DFT results

At the PBE level, B2 ruthenium monosilicide (remark: doubtful) shows a density of states N(E) averaged over approximately E_F ± 0.2 eV of 0.140 states/eV per atom. Measurements on unstrained Lu2Si2O7 (C2/m) find a volume of 12.51 Å³/atom (293 K, diffraction). According to PBEsol, β-lutetium pyrosilicate (-1.2% [100] uniaxial strain) has an average volume per atom of 12.5 Å³ per atom.